DFT results

Crystal & Space group & Theory & Result & experiment \\
\hline
GaTi$_{2}$ & P6$_{3}$/mmc & HSEsol & lattice constant a 4.479 Å; lattice constant c 5.426 Å & a = 4.514 Å (B8_2 (Ni2In type)) \\
eta-carbide-type Ni$_{2}$OTi$_{4}$ & - & HSEsol & lattice constant a 11.167 Å & a = 11.328 Å (X-ray and neutron powder diffraction) \\
face-centered cubic silver & - & r²SCAN & lattice constant a 4.106 Å & a = 4.09 Å (fcc, 300 K, derived from recommended density) \\
Ba$_{2}$GaSe$_{4}$ & P2$_{1}$/c & BEEF-vdW & lattice constant a 13.460 Å; lattice constant b 6.560 Å; lattice constant c 21.179 Å; cell angle β 104.56 degrees & a = 13.239, b = 6.431, c = 20.643 Å (single crystal, single-crystal X-ray diffraction, on the paper's own axes) \\
B$_{3}$KO$_{9}$Zn$_{4}$ & P2/c & LDA & lattice constant a 6.819 Å; lattice constant b 4.941 Å; lattice constant c 12.226 Å; cell angle β 92.60 degrees & - \\
Al$_{20}$LaV$_{2}$ & Fd$\bar{3}$m & LDA & lattice constant a 14.367 Å & a = 14.622 Å (CeCr2Al20-type cubic, powder, 300 K, X-ray diffraction) \\
wurtzite-stannite CdGeLi$_{2}$S$_{4}$ & - & LAK & lattice constant a 7.874 Å; lattice constant b 6.867 Å; lattice constant c 6.452 Å & a = 7.737, b = 6.85, c = 6.369 Å (single crystal, 295 K, single-crystal X-ray diffraction, on the paper's own axes) \\
CuHgO$_{6}$Se$_{2}$ & P2$_{1}$/c & optB88-vdW & lattice constant a 7.681 Å; lattice constant b 10.467 Å; lattice constant c 7.441 Å; cell angle β 94.22 degrees & - \\
Ba$_{2}$ClCsS$_{4}$Sn & P2$_{1}$/c & RPBE & lattice constant a 10.200 Å; lattice constant b 9.242 Å; lattice constant c 13.144 Å; cell angle β 91.50 degrees & - \\
AuCu3-type uranium trialuminide & - & r2SCAN+D3 & lattice constant a 4.262 Å & a = 4.265 Å (AuCu3 type, 298 K, vapor-phase reaction product) \\
zincblende indium antimonide & - & vdW-DF2 & lattice constant a 6.842 Å & a = 6.47 Å (single crystal, 300 K) \\
AgAsSe$_{2}$ & R$\bar{3}$m & PBE+D3 & lattice constant a 3.870 Å; lattice constant c 19.253 Å & a = 3.915, c = 20.376 Å (diffraction) \\
zincblende indium phosphide & - & SCAN & lattice constant a 5.892 Å & a = 5.869 Å (zincblende, table headed low temperature) \\
La$_{3}$Ni & Pnma & optB88-vdW & lattice constant a 7.125 Å; lattice constant b 10.169 Å; lattice constant c 6.549 Å & - \\
Ba$_{2}$GaTe$_{5}$Y & Cmc2$_{1}$ & r2SCANh & lattice constant a 4.483 Å; lattice constant b 20.408 Å; lattice constant c 14.264 Å & a = 4.441, b = 20.035, c = 14.053 Å (153 K, diffraction, on the paper's own axes) \\
alpha-copper indium diselenide & - & r²SCAN & lattice constant a 5.803 Å; lattice constant c 11.672 Å & a = 5.782 Å (chalcopyrite) \\
MnB4 & P21/c & vdW-DF-cx & lattice constant a 5.420 Å; lattice constant b 5.352 Å; lattice constant c 5.455 Å; cell angle β 114.76 degrees & a = 5.476, b = 5.367, c = 5.502 Å (monoclinic, Peierls-distorted, single crystal, 300 K, P21/c setting, single-crystal X-ray diffraction, on the paper's own axes) \\
rhombohedral Sb & R-3m & r2SCANh & lattice constant a 4.322 Å; lattice constant c 11.707 Å & a = 4.31, c = 11.279 Å (powder, 298 K) \\
antifluorite sodium telluride & - & r2SCAN+rVV10 & lattice constant a 7.239 Å & a = 7.32 Å (CaF2 type) \\
LaPd2As2 & I4/mmm & revPBE & lattice constant a 4.375 Å; lattice constant c 10.588 Å & - \\
BiO$_{12}$P$_{3}$Pb$_{3}$ & Cc & HSE06+D3 & lattice constant a 10.345 Å; lattice constant b 14.601 Å; lattice constant c 8.945 Å; cell angle β 125.25 degrees & - \\
AsKSe$_{2}$ & Cc & r2SCANh & lattice constant a 7.839 Å; lattice constant b 10.787 Å; lattice constant c 12.728 Å; cell angle β 107.79 degrees & - \\
Na$_{2}$S$_{6}$Sn$_{2}$Zn & Fdd2 & MS2 & lattice constant a 13.085 Å; lattice constant b 23.640 Å; lattice constant c 7.322 Å & a = 12.951, b = 23.58, c = 7.285 Å (293 K, diffraction, on the paper's own axes) \\
silicon hexaboride (SiB$_{6}$) & Pm$\bar{3}$m & BEEF-vdW & lattice constant a 4.140 Å & a = 4.13 Å (diffraction) \\